Task: estimate the r2SCAN+rVV10 result for Cs6HF5 (space group C2/m, monoclinic).
Answer: atomic volume 27 A^3/atom

Task: estimate the r2SCAN+U result for BiFe(SeO3)3 (space group P2_12_12_1, orthorhombic).
Answer: atomic volume 15 A^3/atom

Q: What does r2SCAN+rVV10 give for C16H13BrO2 (space group Cc, monoclinic)?
A: The atomic volume is 9 A^3/atom.

Task: estimate the r2SCAN result for CoIn4 (space group Im-3m, cubic).
Answer: atomic volume 23 A^3/atom

Q: What does r2SCAN+U give for Na2HgMnCl6 (space group P2_1/c, monoclinic)?
A: The atomic volume is 23 A^3/atom.

Task: estimate the r2SCAN result for C14 W2Ni3Si.
Answer: atomic volume 12 A^3/atom

Task: estimate the r2SCAN+U result for NiIrO4 (space group P2/c, monoclinic).
Answer: atomic volume 10 A^3/atom

Q: What does r2SCAN give for CaLaIn2 (space group P4/mmm)?
A: The atomic volume is 30 A^3/atom.

Q: What does r2SCAN give for Ca2AuGe3 (space group Fddd, orthorhombic)?
A: The atomic volume is 23 A^3/atom.

Q: What does r2SCAN+rVV10 give for RbCu2BrCl2 (space group P2_1/m, monoclinic)?
A: The atomic volume is 24 A^3/atom.

Q: What does r2SCAN+rVV10 give for SrSn5Br12 (space group C2/m, monoclinic)?
A: The atomic volume is 34 A^3/atom.

Task: estimate the r2SCAN result for CaCuCmO3Cl (space group P4/nmm).
Answer: atomic volume 15 A^3/atom

Q: What does r2SCAN+rVV10 give for KPbGeBr5 (space group C2/c)?
A: The atomic volume is 35 A^3/atom.

Q: What does r2SCAN give for TiCoOsAl (space group F-43m, cubic)?
A: The atomic volume is 13 A^3/atom.

Q: What does r2SCAN+rVV10 give for CsHBrCl (space group Ima2, orthorhombic)?
A: The atomic volume is 31 A^3/atom.

Task: estimate the r2SCAN result for YCu2In3 (space group P6/mmm, hexagonal).
Answer: atomic volume 20 A^3/atom

Task: estimate the r2SCAN result for Sr3In2Sn2 (space group C2/m, monoclinic).
Answer: atomic volume 34 A^3/atom

Q: What does r2SCAN+rVV10 give for BaWS4 (space group I41/a)?
A: The atomic volume is 28 A^3/atom.

Q: What does r2SCAN give for La3NdO4Se3 (space group Amm2, orthorhombic)?
A: The atomic volume is 21 A^3/atom.

Task: estimate the r2SCAN result for CaYZn2Al2 (space group P-3m1, trigonal).
Answer: atomic volume 22 A^3/atom

Q: What does r2SCAN give for Pa2Ru6P (space group Fm-3m, cubic)?
A: The atomic volume is 16 A^3/atom.

Task: estimate the r2SCAN+rVV10 result for C11H9Cl2N3O (space group P-1, triclinic).
Answer: atomic volume 10 A^3/atom

Task: estimate the r2SCAN result for ScZrCS (space group P6_3mc, hexagonal).
Answer: atomic volume 15 A^3/atom

Q: What does r2SCAN+rVV10 give for Ba2SrTe3 (space group Immm, orthorhombic)?
A: The atomic volume is 41 A^3/atom.

Task: estimate the r2SCAN result for La5Mg4Zn (space group P4/mmm).
Answer: atomic volume 30 A^3/atom

In the lab, LiEu4(CN2)3I3 (P63/mmc) shows a volume of 19.74 Å³/atom (293 K, diffraction).
Task: estimate the r2SCAN result for LiEu4(CN2)3I3 (space group P63/mmc).
Answer: atomic volume 20 A^3/atom

Task: estimate the r2SCAN result for V2MoRu (space group P4/mmm, tetragonal).
Answer: atomic volume 14 A^3/atom

Q: What does r2SCAN+rVV10 give for KSnVSe4 (space group Pm, monoclinic)?
A: The atomic volume is 28 A^3/atom.

Q: What does r2SCAN give for Ag3Al4 (space group C2/m, monoclinic)?
A: The atomic volume is 16 A^3/atom.

Task: estimate the r2SCAN result for Cu2ZnTiS4 (space group I-42m).
Answer: atomic volume 19 A^3/atom

Task: estimate the r2SCAN+rVV10 result for K2CaGeCl6 (space group R3, rhombohedral).
Answer: atomic volume 28 A^3/atom

Task: estimate the r2SCAN+U result for CuSn(BO3)2 (space group P-1, triclinic).
Answer: atomic volume 10 A^3/atom